Task: estimate the r²SCAN result for Sr2CaPbBr8 (P2/m).
Answer: r2SCAN gap without SOC 4.10 eV

Task: estimate the r²SCAN result for HfPuSr$_{2}$O$_{6}$ (C2/m).
Answer: cell volume per atom 15 Å3/atom

Task: estimate the r²SCAN result for RbMnSe$_{2}$O$_{8}$ (P$\bar{1}$).
Answer: valence-band separation E$_{v1}$ − E$_{v2}$ within the VBM spin channel 1.05 eV

Task: estimate the r²SCAN result for SnCo$_{2}$Ti$_{2}$ (Cmmm).
Answer: product of resistivity and electron mean free path along the least favourable axis 37.5 ×10⁻¹⁶ Ω m²

Task: estimate the r²SCAN result for VLaGe$_{3}$ (P6$_{3}$/mmc).
Answer: 5d-projected electron count per La site in the occupied bands 2.2, La 5d-band center vs. E$_{F}$ (occupied states) -3.42 eV, 4f-projected electron count per La site in the occupied bands 0.2, La 4f-band center vs. E$_{F}$ (occupied states) -1.58 eV, 3d-projected electron count per V site in the occupied bands 4.0 and V 3d-band center vs. E$_{F}$ (occupied states) -1.60 eV

Q: What does r²SCAN give for hexagonal Ni2In (P63/mmc)?
A: The mean Bader basin volume V$_{Bader}$ of Ni is 12.8 Å^3 and the mean Bader basin volume V$_{Bader}$ of In is 15.2 Å^3.

Task: estimate the r²SCAN result for RhPt4Cu4 (I4/mmm).
Answer: product of resistivity and electron mean free path along the least favourable axis 10.3 ×10⁻¹⁶ Ω m²

Q: What does r²SCAN give for RuCuBaO$_{5}$ (P$\bar{1}$)?
A: The bulk-to-shear modulus ratio is 1.94, the P-wave velocity V$_{P}$ is 4.62 km s⁻¹, the transverse speed of sound is 2.55 km s⁻¹, the mean acoustic wave velocity is 2.84 km s⁻¹, the Debye temperature θ$_{D}$ is 360 K and the minimum lattice thermal conductivity is 0.98 W/m·K.

Task: estimate the r2SCAN shifted to the HSE06 gap result for AgLiSe (Pmn2$_{1}$).
Answer: RI (long-wavelength limit) 2.45, ε$_{∞}$ 6.02, index of refraction n for 589 nm light 2.62, long-wavelength refractive-index anisotropy 0.171, birefringence at 589 nm 0.203 and energy at which direct absorption first reaches 1 per micrometre 1.57 eV

Task: estimate the r²SCAN result for Co$_{2}$TiZr (Fm$\bar{3}$m).
Answer: magnetic polarization J 0.36 T and degree of spin polarisation at the Fermi energy 54 %

Q: What does r²SCAN give for TiCr2Si6 (C222)?
A: The magnetic polarization J is 0.20 T and the degree of spin polarisation at the Fermi energy is -26 %.

Q: What does r2SCAN+U give for ScCeRbCl$_{6}$ (C2/c)?
A: The Sc–Cl nearest-neighbor distance is 2.55 Å, the Ce–Cl nearest-neighbor distance is 2.79 Å and the Rb–Cl nearest-neighbor distance is 3.29 Å.

Q: What does HSE06 give for Ag3CuS2 (I41/a)?
A: The calculated VBM–CBM gap is 1.9 eV.
As measured, Ag3CuS2 (I41/amd) has an optical gap of 1.05 eV (at room temperature, by diffuse reflectance, on a powder).

Q: What does r²SCAN give for L21 InAg$_{2}$Sc?
A: The mean Bader basin volume V$_{Bader}$ of Sc is 11.8 Å^3, the mean Bader basin volume V$_{Bader}$ of Ag is 21.9 Å^3 and the mean Bader basin volume V$_{Bader}$ of In is 20.9 Å^3.

Task: estimate the r²SCAN result for SnPtY (Pnma).
Answer: product of resistivity and electron mean free path along the least favourable axis 26.6 ×10⁻¹⁶ Ω m²

Q: What does r²SCAN give for MoFePt4 (C2/m)?
A: The elastic shear modulus is 112 GPa, the Young's modulus E is 293 GPa, the Poisson's ratio σ is 0.31, the crystallographic density D$_{x}$ is 17.4 g/cm3, the modulus of hydrostatic compression is 259 GPa and the universal anisotropic index is 0.72.

Task: estimate the r²SCAN result for AgPO4 (C2/c).
Answer: energy offset between the first and second valence bands 0.01 eV

Task: estimate the r2SCAN+rVV10 result for Pb$_{5}$SeS$_{4}$ (C2/m).
Answer: 6s-projected electron count per Pb site in the occupied bands 1.9, Pb 6s-band center vs. VBM (occupied states) -7.48 eV, 6p-projected electron count per Pb site in the occupied bands 1.5, 4p-projected electron count per Se site in the occupied bands 4.6, Se 4p-band center vs. VBM (occupied states) -2.56 eV and 3p-projected electron count per S site in the occupied bands 4.7

Q: What does r2SCAN shifted to the HSE06 gap give for Ba$_{7}$H$_{12}$At$_{2}$ (P$\bar{6}$)?
A: The n$_{o}$(589 nm) is 2.13 and the RI at 589 nm (along c) is 2.11.

Task: estimate the r²SCAN result for WTa$_{3}$ (P4/mmm).
Answer: calculated band gap with SOC 0.00 eV

Q: What does r2SCAN+rVV10 give for C$_{4}$H$_{14}$F$_{4}$N$_{2}$Si (P2$_{1}$/c)?
A: The electron effective mass is 1.30 mₑ.

Task: estimate the r²SCAN result for Hf$_{5}$CaN$_{6}$ (C2/m).
Answer: plasma frequency ω$_{p}$ 5.96 eV, rms electron group velocity at E$_{F}$ 8.27 ×10⁵ m/s, interconnect figure of merit ρλ 12.1 ×10⁻¹⁶ Ω m², ħω_p,min 5.30 eV, Drude plasma energy (maximum over directions) 6.60 eV and ρλ along the most favorable axis 10.2 ×10⁻¹⁶ Ω m²

Q: What does r²SCAN give for YBaON (Pca2$_{1}$)?
A: The energy offset between the first and second valence bands is 0.00 eV.

Q: What does r²SCAN give for sodium azide (C2/m)?
A: The distance to the convex hull is 0.0 meV atom⁻¹, the atomisation energy per atom is 3.99 eV atom⁻¹ and the crystallographic density D$_{x}$ is 1.93 g/cm3.
As measured, NaN3 (F5_1, trigonal, R-3m) has a density of 1.846 g/cm³.

Q: What does r²SCAN give for SnIrCa (Pnma)?
A: The cell volume per atom is 22 Å3/atom.

Task: estimate the r²SCAN result for AlRuZrSc (P4mm).
Answer: C$_{abs}$/V of a small sphere in water (400–700 nm) 10 μm²/μm³ and C$_{abs}$/V of a small sphere in water (700–1350 nm) 3.1 μm²/μm³

Task: estimate the r²SCAN result for CuPd$_{2}$Sc$_{3}$ (P4/mmm).
Answer: elastic modulus c$_{11}$ 164 GPa, elastic modulus c$_{12}$ 86.5 GPa, elastic modulus c$_{13}$ 85.0 GPa, elastic modulus c$_{33}$ 167 GPa, elastic modulus c$_{44}$ 45.7 GPa and elastic modulus c$_{66}$ 49.6 GPa

Q: What does r2SCAN+rVV10 give for AcPm$_{2}$Rb$_{3}$Se$_{6}$ (C2/m)?
A: The energy offset between the first and second valence bands is 0.00 eV.

Task: estimate the r2SCAN+rVV10 result for AuKCs$_{2}$O$_{2}$ (P4$_{2}$/mnm).
Answer: mean Bader basin volume V$_{Bader}$ of Cs 34.9 Å^3, mean Bader basin volume V$_{Bader}$ of K 21.8 Å^3, mean Bader basin volume V$_{Bader}$ of Au 33.6 Å^3 and mean Bader basin volume V$_{Bader}$ of O 16.1 Å^3

Q: What does r²SCAN give for Hf$_{3}$P$_{2}$ (Pnma)?
A: The unscreened Drude plasma frequency ħω_p is 2.47 eV, the lowest principal unscreened plasma frequency is 2.19 eV, the position of the lowest plasmon resonance is 20.11 eV, the total solar absorptance of an opaque surface is 47 %, the visible light transmission (VLT) through a 10 nm film is 26 % and the width of the hyperbolic region is 0.00 eV.

Task: estimate the r2SCAN+rVV10 result for HgCsI$_{3}$ (C2/m).
Answer: 5p-projected electron count per Cs site in the occupied bands 6.0, Cs 5p-band center vs. VBM (occupied states) -7.54 eV, 5d-projected electron count per Hg site in the occupied bands 10, Hg 5d-band center vs. VBM (occupied states) -6.14 eV, 5p-projected electron count per I site in the occupied bands 5.5 and I 5p-band center vs. VBM (occupied states) -1.24 eV

Task: estimate the r²SCAN result for Ni$_{5}$Mg$_{2}$B$_{2}$As (P4/mbm).
Answer: Re ε$_{r}$ at 633 nm wavelength -1.5 and absorptive part ε$_{2}$ of the complex permittivity for 633 nm light 19